Computed values

GeNi4Si (No. 31), uniaxial strain ε = +1% along [010] by DFT (PBEsol) => mean atomic volume 11.1 A^3/atom
hafnium zirconium nitride (HfZrN2) (No. 12), C2/m ordering by DFT (PBEsol) => mean atomic volume 11.6 A^3/atom
magnesium cadmium selenide (MgCd2Se3) (No. 44) by DFT (PBEsol) => mean atomic volume 27.5 A^3/atom
HfZr2N3 (P-6m2), -0.5% biaxial strain in the (0001) plane by PET-OMAD-S (machine-learned potential) => mean atomic volume 11.5 A^3/atom
GeO6Si2 (No. 21), biaxial ε∥ = +1.2%, (100) plane by rigid-ion Morse (force field) => mean atomic volume 15.1 A^3/atom
C3GePb4 (No. 160) by rVV10 => mean atomic volume 22.9 A^3/atom
chalcopyrite CGSe, biaxial ε∥ = +0.8%, (001) plane by DFT (PBEsol) => mean atomic volume 21.7 A^3/atom [observed: unstrained CuGaSe2 (I-42d): volume 21.76 Å³/atom (293 K, diffraction)]
vanadium iron carbide (VFeC) (No. 156), uniaxial strain ε = -0.8% along [0001] by MACE-MPA-0 (machine-learned potential) => mean atomic volume 9.9 A^3/atom
lead strontium hafnium oxide (PbSrHf2O6) (No. 38) by r2SCAN meta-GGA => mean atomic volume 14.2 A^3/atom
CoFe intermetallic (No. 123) by PET-OMat-S (machine-learned potential) => mean atomic volume 11.3 A^3/atom [observed: CoFe (Pm-3m): volume 11.66 Å³/atom (diffraction)]
Mo4STe7 (No. 8) by rev-vdW-DF2 => mean atomic volume 24.5 A^3/atom
lanthanum yttrium aluminum oxide (LaYAl2O6) (No. 155) by vdW-DF-cx => mean atomic volume 10.6 A^3/atom